First-principles data

| crystal | symmetry | system | method | remark | result | experiment |
|---|---|---|---|---|---|---|
| Y4SbAsSe2 | P2/m | Sn substituting for Sb, 1 in 4 | DFT (PBEsol) | - | substitution energy 0.80 eV | - |
| Au4Cu2Zn3 | - | (001)-oriented film, about 12 Å thick, orientation given in the ordered crystal's axes, with palladium in place of the outermost gold | BEEF-vdW | - | work function 4.75 eV | - |
| LiLa2RuO6 | P21/c | neutral H interstitial, 40-atom cell, from the pure elements | DFT (PBEsol) | not the ground state | formation energy -0.34 eV | - |
| ordered CaPb2Te0.5Se1.5S | Pmm2 | - | DFT (LDA) | doubtful: it includes the strain energy of another functional's geometry | formation energy -0.99 eV per atom | - |
| Sr3SiS | Imma | - | DFT (PBEsol) | - | density 3.244 g/cm³; mean distance to the nearest neighbour 2.916 Å; lattice constant a 7.713 Å; lattice constant b 11.26 Å; lattice constant c 7.614 Å; mean distance from S to its 6 nearest neighbours 2.891 Å | - |
| Ti3Se5 | P-1 | - | DFT (r2SCAN) | - | lattice constant a 6.238 Å; lattice constant b 7.043 Å; lattice constant c 8.664 Å | - |
| WAlO4 | Cmmm | Ta substituting for W, 1 in 4 | DFT (r2SCAN) | - | lattice constant a 6.343 Å; lattice constant b 6.601 Å; lattice constant c 2.869 Å; mean distance from the doped site to its 6 nearest neighbours 1.990 Å; change in volume per atom 1.133 % | - |
| TiMo3S2Se6 | Cm | - | GFN1-xTB (tight binding) | doubtful: it relaxed to a cell whose proportions differ from the given one's by over 8% | density of states within about 0.4 eV of the Fermi level 0.444 states/eV per atom | - |
| NbRh5Si | P4/mmm | neutral missing Si atom, 28 atoms per supercell | r2SCAN+D3(BJ)+SOC | - | density of states within about 0.4 eV of the Fermi level 0.812 states/eV per atom | - |
| TiNi4Cu | F-43m | neutral missing Cu atom, 24-site supercell, all Δμ = 0 relative to the elemental phases | hybrid DFT (HSE06) | doubtful: it includes the strain energy of another functional's geometry | formation energy 2.03 eV | - |
| Mg2SeTe | I-42d | (110) surface, 17.5 Å film | HISS | doubtful: it includes the strain energy of another functional's geometry | surface energy 0.44 J/m² | - |
| NaSrAs | F-43m | neutral Li at an interstitial site, 24 atoms per supercell | hybrid DFT (HSE06) | - | calculated widest gap near the Fermi level 1.523 eV; calculated gap between filled and empty levels 0.000 eV | - |
| Cd4ZnSSe4 | R3m | neutral S-on-Se antisite (site 1 of 4), 30-atom cell | DFT (LDA) | - | calculated widest gap near the Fermi level 0.345 eV; calculated gap between filled and empty levels 0.345 eV | - |
| Zn2CdS3 | Cmc2_1 | (110)-oriented surface, t_film = 17.5 Å | DFT (PBEsol) | - | calculated band gap 1.96 eV | - |
| ScZr5N6 | C2/m | substitutional Hf impurity at the Zr site (site 3 of 3), 1 out of 15 | DFT (r2SCAN) | - | lattice constant a 5.595 Å; lattice constant b 9.700 Å; lattice constant c 5.587 Å; mean distance from the doped site to its 6 nearest neighbours 2.250 Å; change in volume per atom -0.202 % | - |
| Nb7ReRh8 | I4/mmm | middle one of the dopant pairs | DFT (PBEsol) | doubtful | interaction energy of the pair (negative for attraction) 0.144 eV | - |
| ordered Ba0.5Sr0.5Ga2Te4 | C222 | - | AM05 | doubtful: it includes the strain energy of another functional's geometry | formation energy -0.75 eV per atom | - |
| ordered Sc0.8In0.2N | R-3m | neutral missing Sc atom (site 1 of 2), 30 atoms per supercell | PBE0 | doubtful | net spin moment of the cell 0.500 μB; largest spin moment on one atom 0.105 μB | - |
| Ta2VO6 | P42/mnm | Mn substituting for V, 1 in 4 | r2SCAN+rVV10 | not the ground state | net spin moment of the cell 14 μB; largest spin moment on one atom 4.285 μB | - |
| TiBi2 | - | (101) film, about 9 Å thick, with As for the outermost Bi | DFT (PBEsol) | - | work function 4.16 eV | - |
| Nb4Ru5Ir | P-1 | neutral missing Nb atom (12-fold site), 30-site supercell, all Δμ = 0 relative to the elemental phases | hybrid DFT (HSE06) | doubtful: it includes the strain energy of another functional's geometry | formation energy 3.90 eV | - |
| γ-nickel(II) orthosilicate | - | - | BEEF-vdW | - | largest spin moment on one atom 1.578 μB | Ni2SiO4 (Pnma): ordered moment = 2.03 μB (for Ni, 2 K, neutron powder diffraction) |
| Pt5SnSb | P4/mmm | substitutional Pb impurity at the Sb site, 1 out of 4 | SevenNet-0 (machine-learned potential) | - | substitution energy 0.97 eV | - |
| WMo3ReS10 | Cm | 2D sheet, 1 layer thick | HSE06+D3(BJ) | doubtful: it includes the strain energy of another functional's geometry | formation energy -0.78 eV per atom | - |
| hafnium disilicide (HfSi2) | P2_1/m | - | PET-OMAD-S (machine-learned potential) | - | shear modulus (Hill average) 90.48 GPa; Young's modulus (Hill average) 221.1 GPa; Poisson's ratio (Hill average) 0.222; longitudinal speed of sound in a polycrystal 5.569 km/s; transverse speed of sound in a polycrystal 3.329 km/s; elastic Debye temperature 436.1 K | - |
| ScWCr4 | F-43m | - | hybrid DFT (HSE06) | - | density of states within about 0.4 eV of the Fermi level 0.411 states/eV per atom; shear modulus (Hill average) 80.47 GPa; Young's modulus (Hill average) 217.5 GPa; elastic constant C11 317.6 GPa; elastic constant C12 206.6 GPa; elastic constant C44 103.2 GPa | - |
| CaCoSb2 | - | (101) film, about 8 Å thick (on the ordered crystal's own axes) | DFT (PBEsol) | - | net magnetic moment 0.00 μB per atom | - |
| MgPb4S4Se | C2/m | (010) surface, 8.2 Å film | DFT (PBEsol) | - | calculated smallest direct gap 1.404 eV | - |
| TiVW | P4/nmm | (100) surface, 10.8 Å film | r2SCAN+SOC | - | density of states within about 0.2 eV of the Fermi level 1.173 states/eV per atom | - |
| Ta2NbMo3 | P4/mmm | - | DFT (PBEsol) | - | volume 16.3 Å³ per atom | - |
| RhCo2Al3 | P4/mmm | - | DFT (PBEsol) | - | net magnetic moment 0.02 μB per atom | - |
| ordered RuNi3Si1.5Ge0.5 | Pm | - | DFT (PBEsol) | - | formation energy -0.54 eV per atom | - |